DFT results

r2SCAN+rVV10 predicts that Cs2ReIBr5 [I4mm] has a m_e* of 2.60 m0.
r2SCAN predicts that intermetallic Cu2Au3Zn4 [C2/m] has a worst-axis ρ_0λ of 10.1 ×10⁻¹⁶ Ω m².
r2SCAN gives HfTiAs [Pnma] a mean Bader effective charge Q_B of Hf of 1.13 e, a mean Bader effective charge Q_B of Ti of 0.82 e and a mean Bader effective charge Q_B of As of -1.95 e.
r2SCAN gives intermetallic Pd2Pt6Zn [P42/mnm] an average volume per atom of 15 A^3/atom.
r2SCAN+U gives SrCuHg2F8 (strontium copper mercury fluoride) [P-1] a Cu–F nearest-neighbor distance of 1.88 Å, a Hg–F nearest-neighbor distance of 2.25 Å and a Sr–F nearest-neighbor distance of 2.39 Å.
r2SCAN+rVV10 predicts that C10H14CdN8O2 [P-1] has a calculated direct-gap volume deformation potential a_V of 2.35 eV and a bulk modulus (K) of 12.8 GPa.
r2SCAN gives chalcopyrite InGaP2 [I-42d] an elastic constant C11 of 119 GPa, an elastic constant C12 of 57.0 GPa, an elastic constant C13 of 57.4 GPa, an elastic constant C33 of 115 GPa, an elastic constant C44 of 57.6 GPa and an elastic constant C66 of 57.4 GPa.
r2SCAN predicts that Mg3Rh2Cd3 [P-62m] has a R(450 nm) of 53 %, a R(550 nm) of 61 %, a R(633 nm) of 65 % and a R(650 nm) of 65 %.
r2SCAN predicts that La3Co13B2 [P6/mmm] has a net magnetization of 0.9 μB per atom.
r2SCAN gives CaY2HfN4 (calcium yttrium hafnium nitride) [P2/m] a small-sphere absorption in water over the 400–700 nm range of 9.8 μm²/μm³ and a small-sphere absorption in water over the 700–1350 nm range of 3.0 μm²/μm³.
r2SCAN+U gives Cs4RbNp3O12 [I4/mmm] an occupation n_5p per Cs atom of 5.9, a Cs 5p-band center vs. VBM (occupied states) of -6.48 eV, an occupation n_4p per Rb atom of 5.9, a Rb 4p-band center vs. VBM (occupied states) of -9.22 eV, an occupation n_6d per Np atom of 1.7 and a Np 6d-band center vs. VBM (occupied states) of -3.23 eV.
r2SCAN predicts that RhIrAl2 [Fm-3m] has an unscreened Drude plasma frequency ħω_p of 4.73 eV, a total solar absorptance of an opaque surface of 47 %, a T_lum (film thickness 10 nm) of 32 % and an absorptive part ε_2 of the interband dielectric function averaged from 800 to 2500 nm of 24.
HSE06 gives Na2TlSbF6 [R3] a calculated band-gap energy of 5.4 eV.
r2SCAN shifted to the HSE06 gap predicts that NiCo4VS8 (nickel cobalt vanadium sulfide) [R3m] has a calculated offset of the absorption onset above the band gap of 0.20 eV, an E_onset (direct absorption, α = 10/μm) of 0.92 eV, an optical absorption coefficient for vertical transitions at a wavelength of 589 nm of 49 per μm and a photovoltaic efficiency limit of a 0.5 μm film from direct optical transitions of 14.6 %.
r2SCAN predicts that intermetallic Nb5CuSn3 [P63/mcm] has a Nb 4d PDOS at E_F (states/eV/Nb atom) of 0.77, a Cu 3d PDOS at E_F (states/eV/Cu atom) of 0.18, a Sn 5s PDOS at E_F (states/eV/Sn atom) of 0.010 and a Sn 5p PDOS at E_F (states/eV/Sn atom) of 0.077.
r2SCAN+U predicts that PbCo(SeO3)2 [Pna21] has an average volume per atom of 14 A^3/atom. In the lab, PbCo(SeO3)2 (Pnma) shows a volume of 13.92 Å³/atom (293 K, diffraction).
r2SCAN+rVV10 predicts that Mg2BeBr6 [C2/c] has a calculated band-gap energy of 4.9 eV.
r2SCAN+rVV10 predicts that KCu2IBrCl [P21/m] has a magnitude of the Cu quadrupole coupling constant of 12.0 MHz, a highest Cu NQR frequency of 6.20 MHz, an electric field gradient V_zz at I of 32.7 ×10²¹ V/m², a (V_xx − V_yy)/V_zz at the I site of 0.24, a magnitude of the I quadrupole coupling constant of 544 MHz and a highest I NQR frequency of 161 MHz.
r2SCAN predicts that intermetallic Sc5Mg4Al [P4/mmm] has an average volume per atom of 22 A^3/atom.
r2SCAN+rVV10 shifted to the HSE06 gap predicts that Sn5S2Br6 [C2/m] has a calculated offset of the absorption onset above the band gap of 0.55 eV, an E_onset (direct absorption, α = 10/μm) of 2.94 eV, an optical absorption coefficient for vertical transitions at a wavelength of 589 nm of 0.037 per μm and a photovoltaic efficiency limit of a 0.5 μm film from direct optical transitions of 10.7 %.
r2SCAN+U gives CaCdFeF6 (calcium cadmium iron fluoride) [P42nm] a conduction-band density-of-states effective mass of 0.35 m0, an effective DOS N_c (T = 300 K) of 5.2e+18 cm⁻³, a splitting between the lowest CB and the next like-spin CB of 1.31 eV, an energy of the opposite-spin conduction band minimum above the CBM of 0.18 eV, a hole DOS mass m_dh of 17 m0 and a valence band effective density of states N_v at 300 K of 1.8e+21 cm⁻³.
HSE06 gives Gd2CoSiI2 [P3m1] a calculated band-gap energy of 0.0 eV.
r2SCAN+U gives SrY3Fe4O12 [Pm] an elastic constant C44 of 103 GPa, an elastic constant C55 of 64.6 GPa, an elastic constant C66 of 90.3 GPa, an elastic constant C15 of 6.6 GPa, an elastic constant C25 of 0.5 GPa and an elastic constant C35 of 0.4 GPa.
r2SCAN predicts that Ti3MnGa2C2 (titanium manganese gallium carbide) [P3m1] has a logarithmic volume derivative of the magnetic moment of 3.27 and a bulk modulus (K) of 125 GPa.